At the r²SCAN level, AlCoNbNi in F-43m, no. 216 (at a pressure of 4.5 GPa) shows a mean atomic volume of 12.9 Å³/atom.
At the HISS+SOC level, Ba2H7Re in Cm, no. 8 shows a mean atomic volume of 14.2 Å³/atom.
According to HISS, CoFe2Mn in R-3m, no. 166 has a mean atomic volume of 13.9 Å³/atom.
According to PBEsol, Cu2S in Pn-3m, no. 224 has a mean atomic volume of 19.3 Å³/atom. Experiment gives Cu2S (P43212) a volume of 15.02 Å³/atom (diffraction).
At the r2SCAN+D3(BJ) level, beta-cristobalite SiO2 in I-42d shows a mean atomic volume of 14.5 Å³/atom. Experiment gives SiO2 (P3221) a volume of 12.56 Å³/atom (298 K, diffraction).
At the r²SCAN level, MgO2Zn in Cmmm, no. 65 (biaxially strained by -0.5% in the (001) plane) shows a mean atomic volume of 12.3 Å³/atom.
According to r2SCAN+D3(BJ), PtS3SeTi in P3m1, no. 156 (biaxially strained by +0.8% in the (0001) plane) has a mean atomic volume of 20.0 Å³/atom.
At the r²SCAN level, B6P in R-3m shows a mean atomic volume of 8.7 Å³/atom.
At the HSE12s level, Ca2CoLa4Ni3 in Cm, no. 8 (biaxially strained by +1% in the (001) plane) shows a mean atomic volume of 27.1 Å³/atom.
According to PET-OMAD-S (machine-learned potential), AsAuCa in P6_3mc, no. 186 has a mean atomic volume of 21.8 Å³/atom.
At the PBEsol level, CdGaSSb in R3m, no. 160 (remark: doubtful: it relaxed to a cell whose proportions differ from the given one's by over 8%) shows a mean atomic volume of 26.6 Å³/atom.
According to SG4, AlN8Sc7 in P4/mmm, no. 123 has a mean atomic volume of 10.9 Å³/atom.
At the MACE-MPA-0 (machine-learned potential) level, Al2As4BIn in P3m1, no. 156 shows a mean atomic volume of 22.8 Å³/atom.
At the PBEsol level, GeNiRh2 in P4/mmm, no. 123 shows a mean atomic volume of 12.8 Å³/atom.
According to PBEsol, AgHfNbO5 in C2/c, no. 15 has a mean atomic volume of 15.6 Å³/atom.
At the LDA level, Sc2Ga in I4/mmm shows a mean atomic volume of 19.3 Å³/atom.
According to PET-OMat-S (machine-learned potential), BaMgSc2 in Fm-3m, no. 225 has a mean atomic volume of 29.8 Å³/atom.
At the HISS level, Li in Im-3m (+1.2% uniaxial strain along [001]) shows a mean atomic volume of 21.3 Å³/atom. In the lab, unstrained Li (Im-3m) shows a volume of 21.63 Å³/atom (293 K, diffraction).
At the r²SCAN level, 3R-AlCuO2 (uniaxial strain ∥ [0001]: +2%) shows a mean atomic volume of 10.0 Å³/atom. When unstrained AlCuO2 (R-3m) is measured, the volume is 10.04 Å³/atom (diffraction).
At the HSE06 level, FeKLu2Se6 in R-3, no. 148 shows a mean atomic volume of 29.3 Å³/atom.
According to GAM, Al5Co4Si3 in P-43m, no. 215 has a mean atomic volume of 13.7 Å³/atom.
At the r²SCAN level, GeSn in Pmma, no. 51 shows a mean atomic volume of 28.9 Å³/atom.
At the PBEsol level, Al4As5Sc in I-4, no. 82 shows a mean atomic volume of 23.8 Å³/atom.
At the r²SCAN level, HfOY3 in Pm-3m, no. 221 shows a mean atomic volume of 22.5 Å³/atom.